Simulation summary

Q: What does hybrid DFT (HSE06) give for H4MnO2Cl2 (space group C2/m) (+3% uniaxial strain along [001]) (remark: not the ground state)?
A: The maximum local spin moment is 4.597 Bohr magnetons.

Task: estimate the revTPSS result for Al₆InSb₇ (space group No. 146) (on the lattice of InGa6Sb7).
Answer: computed minimum direct band gap 1.582 eV

Q: What does AM05 give for Co₄Cu₃Ni₅ (space group No. 25) (at 5 GPa)?
A: The N(E) within ~0.4 eV of EF is 1.342 states/eV per atom, the spin polarization ratio near the Fermi energy is -62.89 % and the maximum local spin moment is 1.646 Bohr magnetons.

Task: estimate the DFT (r2SCAN) result for TaMo2Si2C5 (space group P3m1).
Answer: N(E) within ~0.2 eV of EF 0.447 states/eV per atom

Task: estimate the r2SCAN0 result for CH₃Cl (space group No. 36) (at 4.5 GPa).
Answer: computed minimum direct band gap 8.607 eV

Task: estimate the DFT (r2SCAN) result for PtCo4Ni3 (space group Pmm2) (-2% biaxial strain in the (010) plane).
Answer: magnetic moment per atom 1.23 μB/atom

Task: estimate the DFT (r2SCAN) result for CoPd₇Pt (space group No. 44) (spins alternating (110) planes).
Answer: computed band gap Eg 0.00 eV

Task: estimate the optB88-vdW result for body-centered cubic Sr (+1.5% biaxial strain in the (111) plane, other dimensions held).
Answer: N(E) within ~0.2 eV of EF 1.109 states/eV per atom, avg. Fermi velocity vF 2.903 10⁵ m/s, elastic strain energy 2.394 meV atom⁻¹ and average in-plane stress (tensile positive) 0.479 GPa

Task: estimate the DFT (r2SCAN) result for Al₆NbTa (space group No. 38).
Answer: crystal density 5.762 g cm⁻³, average nearest-neighbor distance 2.708 Å, a-axis lattice constant 8.541 Å, b lattice parameter 5.423 Å and length of lattice vector c 16.27 Å

Q: What does DFT-PBEsol give for Al₃As₂B₄N₅ (space group No. 44)?
A: The N(E) within ~0.4 eV of EF is 0.113 states/eV per atom.

Q: What does hybrid DFT (HSE06) give for Al₃PtRu₂ (space group No. 123)?
A: The formation enthalpy is -1.06 eV atom⁻¹.

Task: estimate the r2SCAN+rVV10 result for ZnMoO4 (space group C2/c).
Answer: atomic volume 11.7 Å³/atom
Experiment gives ZnMoO4 (P-1) a volume of 14.27 Å³/atom (diffraction).

Task: estimate the DFT (r2SCAN) result for Ca₂InIr₄Si₃ (space group No. 115).
Answer: formation enthalpy -0.81 eV atom⁻¹

Task: estimate the hybrid DFT (HSE06) result for B₄Mo₃ (space group No. 71) (on the lattice of Cr3B4).
Answer: computed band gap Eg 0.00 eV

Task: estimate the AM05 result for AuNi₂Ta₂ (space group No. 127) (remark: doubtful: it includes the strain energy of another functional's geometry).
Answer: formation enthalpy -0.20 eV atom⁻¹

Task: estimate the r2SCANh result for y-O₇Si₂Y₂ (+2% biaxial strain in the (001) plane).
Answer: computed minimum direct band gap 6.800 eV

Q: What does DFT (r2SCAN) give for RbSbSr (space group No. 194) (on the lattice of KSrSb)?
A: The C33 is 43.58 GPa, the C44 is 24.66 GPa, the polycrystalline Poisson's ratio ν (Hill average) is 0.229, the polycrystalline P-wave velocity is 3.586 km/s, the polycrystalline transverse sound velocity is 2.126 km/s and the Debye characteristic temperature from elastic data is 213.6 K.

Task: estimate the hybrid DFT (HSE06) result for Al₈IrNiPt₄ (space group No. 10).
Answer: atomic volume 14.9 Å³/atom

Q: What does DFT (r2SCAN) give for TiNi3SiGe (space group P-6m2)?
A: The atomic volume is 12.4 Å³/atom.

Q: What does AM05 give for AlB2-type CrB2 (space group P6/mmm) (+2% biaxial strain in the (0001) plane)?
A: The N(E) within ~0.2 eV of EF is 0.830 states/eV per atom, the avg. Fermi velocity vF is 2.822 10⁵ m/s, the spin polarization ratio near the Fermi energy is 27.33 %, the maximum local spin moment is 0.212 Bohr magnetons, the elastic strain energy is 10.53 meV atom⁻¹ and the average in-plane stress (tensile positive) is 11.91 GPa.
In the lab, unstrained CrB2 (hexagonal C32 (AlB2-type), P6/mmm) shows an ordered moment of 0.5 μB (single crystal, for Cr, neutron scattering).

Task: estimate the r2SCAN+D3(BJ) result for C₄H₁₂F₄O₂Se₂Sn₂ (space group No. 2) (-2.4% uniaxial strain along [100]).
Answer: hole eff. mass (directional harmonic avg.) 2.422 m_e

Q: What does PET-MAD-S 1.6 (machine-learned potential) give for Ag₂HgSe₂SiTe₂ (space group No. 8) (Cm order with 50% unlike pairs)?
A: The atomic volume is 28.7 Å³/atom.

Q: What does SOGGA give for Mo₃NbS₇Se (space group No. 156) (remark: doubtful: it includes the strain energy of another functional's geometry)?
A: The formation enthalpy is -0.97 eV atom⁻¹.

Task: estimate the DFT (r2SCAN) result for Ag₃AuBa₂Sn₄ (space group No. 115).
Answer: N(E) within ~0.2 eV of EF 0.486 states/eV per atom

Q: What does DFT-PBEsol give for Ag₃NaSnTe₄ (space group No. 215)?
A: The atomic volume is 32.8 Å³/atom.

Q: What does PBEsol+U give for FeTa2O6 (space group P42/mnm)?
A: The magnetic moment per atom is 0.44 μB/atom.

Q: What does vdW-DF give for CoMo₃Pt₄ (space group No. 35)?
A: The N(E) within ~0.2 eV of EF is 0.988 states/eV per atom.

Task: estimate the DFT (r2SCAN) result for AlCu₂GaO₂Se₂ (space group No. 5).
Answer: N(E) within ~0.2 eV of EF 0.029 states/eV per atom

Q: What does hybrid DFT (HSE06) give for Cd₅S₄Se (space group No. 87) (-2% uniaxial strain along [001])?
A: The onset energy of strong light absorption (abs. coeff. 10/μm) is 3.218 eV, the 589 nm reflectivity is 24.59 %, the index of refraction at 589 nm is 2.967, the optical extinction coefficient at a wavelength of 589 nm is 0.004, the index of refraction at 193 nm is 1.639 and the optical extinction coefficient at a wavelength of 193 nm is 2.034.

Task: estimate the DFT-PBEsol result for Sr4PSbICl (space group P-1) (P-1 order).
Answer: average electron effective mass 0.38 m_e

Q: What does HISS give for C₉H₃BCl₄F₂N₂ (space group No. 2) (at 1.5 GPa) (remark: doubtful)?
A: The hole eff. mass (directional harmonic avg.) is 3.346 m_e.

Q: What does DFT-PBEsol give for Mo₉Ta₂ (space group No. 12)?
A: The formation enthalpy is -0.10 eV atom⁻¹.